First-principles data

crystal & space group & case & theory & remark & result & measured \\
\hline
hexagonal Ta3Pt3Ge2Si & P-6, #174 & - & MACE-MPA-0 (machine-learned potential) & - & wavenumber of the lowest-lying optical phonon at the Brillouin zone centre (negative if imaginary) 44.67 1/cm & - \\
rhombohedral Mg4Zn3O7 & R-3m, #166 & - & SevenNet-0 (machine-learned potential) & - & wavenumber of the lowest-lying optical phonon at the Brillouin zone centre (negative if imaginary) 64.65 1/cm & - \\
orthorhombic TiPtSi2 & Pmn21, #31 & +3% (001) biaxial strain & LAK & - & N(E) within ~0.2 eV of E_F 0.336 states/eV per atom & - \\
orthorhombic ordered W0.375Mo0.625N & Pmm2, #25 & Pmm2 site ordering, fraction of unlike pairs = 31% & PET-OMat-S (machine-learned potential) & - & mean atomic volume 10.2 Å³/atom & - \\
monoclinic ScVAs2Br2 & Pm, #6 & ε_[010] = +1%, uniaxial & PBE+D3(BJ) & - & a 6.085 Å; b-axis length 3.586 Å; unit-cell parameter c 6.299 Å; theoretical density 4.900 g/cm3; ⟨d_NN⟩ 2.507 Å; shortest center-to-vertex distance in the Sc coordination polyhedron 2.670 Å & - \\
WC-type tantalum mononitride & - & +1% (0001) biaxial strain & PBE+SOC & - & N(E) within ~0.2 eV of E_F 0.023 states/eV per atom & - \\
LiLuO2 & R-3m & - & LDA & - & enthalpy of formation -3.16 eV per atom & - \\
wurtzite AlAs & P63mc & - & GFN1-xTB (tight binding) & - & shear modulus (VRH average) 27.43 GPa; polycrystalline Young's modulus (Hill) 72.45 GPa; c11 106.1 GPa; c12 54.32 GPa; c13 37.65 GPa; c33 134.2 GPa & AlAs (F-43m): shear modulus = 42.4 GPa, Young's modulus = 116 GPa \\
Si4GeSn3 & Cm & -1.2% biaxial strain in the (001) plane & GGA-PBE & - & a 8.317 Å; b-axis length 8.247 Å; unit-cell parameter c 6.028 Å; theoretical density 4.346 g/cm3; ⟨d_NN⟩ 2.493 Å; shortest center-to-vertex distance in the Ge coordination polyhedron 2.470 Å & - \\
monoclinic ordered AlP0.2As0.4Sb0.4 & Cm, #8 & - & PBE+D3(BJ) & doubtful: it includes the strain energy of another functional's geometry & enthalpy of formation -0.28 eV per atom & - \\
orthorhombic Ga2AlSb3 & Imm2, #44 & - & GGA-PBEsol & - & a 4.342 Å; b-axis length 13.01 Å; unit-cell parameter c 6.122 Å; theoretical density 5.106 g/cm3; ⟨d_NN⟩ 2.650 Å; shortest center-to-vertex distance in the Al coordination polyhedron 2.664 Å & - \\
hexagonal hafnium mononitride & P63/mmc, #194 & relaxed from the NiAs structure type & PET-MAD-S 1.6 (machine-learned potential) & - & mean atomic volume 12.0 Å³/atom & HfN (Fm-3m): volume = 11.53 Å³/atom (diffraction) \\
hexagonal AgIn & P-6m2, #187 & - & r²SCAN & - & mean atomic volume 20.6 Å³/atom & - \\
rhombohedral ordered LiTa0.5Nb0.5S3 & R3, #146 & - & HSE06@PBE & - & calculated minimum direct energy gap 1.419 eV & - \\
protoenstatite (magnesium metasilicate) & - & +2.4% (001) biaxial strain & rigid-ion Morse (force field) & - & mean atomic volume 11.5 Å³/atom & unstrained MgSiO3 (Pbcn): volume = 10.76 Å³/atom (298 K, diffraction) \\
hexagonal ordered Ru2Ge0.5Si0.5 & P-6m2, #187 & - & GGA-PBEsol & - & N(E) within ~0.2 eV of E_F 1.355 states/eV per atom; spin polarization P close to the Fermi level -16.42 %; largest atomic spin magnetic moment 0.349 μ_B & - \\
tetragonal TiNbRu2 & P4/mmm, #123 & - & GGA-PBEsol & - & calculated band gap E_g 0.00 eV & - \\
trigonal Zr2Nb4C3N3 & P3m1, #156 & lattice fixed to that of Ta2Nb4C3N3 & GGA-PBE & - & ⟨d_NN⟩ 2.200 Å; Zr-site bond length averaged over the 6 nearest neighbours 2.264 Å & - \\
cubic wolfram & Fm-3m, #225 & - & PBEsol+SOC & - & N(E) within ~0.2 eV of E_F 0.998 states/eV per atom; Fermi velocity averaged over the Fermi surface 4.737 10⁵ m/s & - \\
SnTe2 & P-3m1 & - & PBE+D3(BJ) & - & theoretical density 6.870 g/cm3; ⟨d_NN⟩ 3.028 Å; a 4.281 Å; unit-cell parameter c 5.693 Å; Te-site bond length averaged over the 3 nearest neighbours 3.028 Å & - \\
orthorhombic Ru4CoNiAl6 & Cmmm, #65 & +1% (001) biaxial strain & MACE-MPA-0 (machine-learned potential) & - & energy relative to the unstrained structure 2.793 meV atom⁻¹; average in-plane stress (tensile positive) 3.392 GPa & - \\
HfGe3O8 & P-42m & - & r²SCAN & - & mean atomic volume 10.1 Å³/atom & - \\
tetragonal ordered Mg0.2Zn0.8S & I-4m2, #119 & - & PET-MAD-S 1.6 (machine-learned potential) & - & shear modulus (VRH average) 30.76 GPa; polycrystalline Young's modulus (Hill) 80.78 GPa; c11 123.3 GPa; c12 33.08 GPa; c13 59.40 GPa; c33 97.72 GPa & - \\
trigonal HfTa2C3 & P-3m1, #164 & - & GGA-PBE & - & mean atomic volume 11.6 Å³/atom & - \\